carbon dioxide (Cmce, No. 64) / AFQMC / E_coh: 5.703 eV atom⁻¹
Ge1 S2 Sc2 Te2 (Imm2, No. 44) / PET-MAD-S 1.6 (machine-learned potential) / cell volume per atom: 25.2 Å3/atom
B1 Cu1 S2 (P2₁, No. 4) / DD-RSH-CAM / calculated E_g: 2.55 eV [observed: B1 Cu1 S2 (I-42d): optical gap = 3.61 eV (at an unstated temperature, by diffuse reflectance, on a powder)]
Ge1 P1 Pd2 Sr1 (I4mm, No. 107) / TPSS / electronic density of states near the Fermi level (within about 0.2 eV): 0.449 states/eV per atom
alpha-zinc pyrovanadate (C2/c, No. 15), constrained to the Ni₂V₂O₇ lattice / HSE12s / calculated E_g: 4.33 eV
C₁₄H₈Fe₂N₆O₄S₄ (P1̄, No. 2), 4 GPa / DD-RSH-CAM / net magnetic moment μ: 0.05 μB/atom
aluminum niobate (Cmcm, No. 63) / DFT-HSE06 / calculated E_g: 5.14 eV
Al7N2P2As3 (Cm) / DFT-PBEsol / cell volume per atom: 17.7 Å3/atom
Co7 Mn1 (Fm3̄m, No. 225), (110) biaxial strain, ε_∥ = +1%, ε_⊥ = 0 / DFT-r2SCAN / electronic density of states near the Fermi level (within about 0.2 eV): 0.594 states/eV per atom / DOS spin polarization near E_F: -54.82 % / highest spin magnetic moment among all atomic sites: 3.281 μB
S2 Se1 Te1 W2, atomically thin sheet / TASK (remark: doubtful) / electron affinity: 3.88 eV
Pt1 Se4 Ti1 (P2/m, No. 10) / rev-vdW-DF2 / formation energy: -0.68 eV atom⁻¹
TaNi6Cd (P4/mmm), -2% biaxial strain in the (001) plane / DFT-PBEsol / calculated E_g: 0.00 eV
Co1 Ru2 Sb1 (Fm3̄m, No. 225) / rVV10 / calculated E_g: 0.00 eV
Co2 Fe1 Ga2 Ir2 Zn1 (Imma, No. 74) / DFT-r2SCAN / formation energy: -0.29 eV atom⁻¹
ordered Ge₀.₁₈₇₅Si₀.₈₁₂₅ (R3m, No. 160) / DFT-HSE06 / calculated E_g (direct): 1.955 eV
Au1 Cu1 O1 (P2₁/m, No. 11), under biaxial strain of +1% in the (100) plane / DFT-r2SCAN / calculated E_g: 0.36 eV
CsCl-type TiRu / DFT-r2SCAN / C44: 93.86 GPa / Voigt-Reuss-Hill Poisson ratio ν_VRH: 0.280 / longitudinal wave speed c_L in a polycrystal: 6.750 km s⁻¹ / v_t (polycrystal): 3.731 km s⁻¹ / Debye temperature Θ_D from the average sound velocity: 507.9 K
Ga1 Hf2 O6 Rb1 (P4/mmm, No. 123), 2.5 GPa / DFT-PBEsol / calculated E_g (direct): 1.779 eV
Al1 Ga1 In1 Sb3 (Cm, No. 8) / DFT-r2SCAN / calculated E_g: 0.69 eV
Ni1 Ti1 Y1 (Pnma, No. 62) / DFT-r2SCAN / Debye temperature Θ_D from the average sound velocity: 253.3 K
Ag1 C1 N1 O1 (P1̄, No. 2) / PBEsol+D3(BJ) / cell volume per atom: 14.0 Å3/atom
As1 O3 Sc1 (R3m, No. 160) / r2SCAN+D3(BJ) (remark: without LO-TO splitting) / highest Γ-point phonon frequency: 756 cm^-1
B5 Bi2 P2 Sb1 (R3m, No. 160), (112̄0) biaxial strain, ε_∥ = -3.6%, ε_⊥ = 0 / DFT-r2SCAN / average nearest-neighbor distance: 2.038 Å / minimum first-shell distance around Bi: 2.210 Å / first-shell Bi bond distance (max.): 2.306 Å
Al2 Ge2 K1 Na1 (P4mm, No. 99), 2 GPa / DFT-r2SCAN / softest optical mode frequency at q = 0 (negative if unstable): 76.51 cm^-1
Ag1 Cu1 In1 Y1 (F4̄3m, No. 216) / DFT-PBEsol (remark: without LO-TO splitting) / highest Γ-point phonon frequency: 176 cm^-1
CH3N3O2S (P-1), at 1 GPa / DFT (LDA) / calculated E_g: 3.94 eV
Cu1 Si1 Sr1 (P6₃/mmc, No. 194) / DFT-PBEsol / cell volume per atom: 22.0 Å3/atom
Au2 Cd1 Ge1 Te4 (Fmm2, No. 42) / DFT (LDA) / electronic density of states near the Fermi level (within about 0.4 eV): 0.250 states/eV per atom
C₁₀H₂CuF₁₂O₄ (P1̄, No. 2), 2 GPa / r2SCAN+D3(BJ)-ATM / highest spin magnetic moment among all atomic sites: 0.660 μB
In1 N4 Sn1 Zr4 (Cm, No. 8) / DFT (LDA) (remark: doubtful: it includes the strain energy of another functional's geometry) / formation energy: -1.37 eV atom⁻¹
α2-trititanium aluminide, under biaxial strain of +1.2% in the (101̄0) plane / DFT-HSE06 / calculated E_g: 0.00 eV [observed: unstrained Ti3Al (P63/mmc): band gap = 0 eV (metallic, no gap)]
S2 Se8 Sn3 W2 (P3m1, No. 156) / DFT-HSE06 / electronic density of states near the Fermi level (within about 0.4 eV): 0.154 states/eV per atom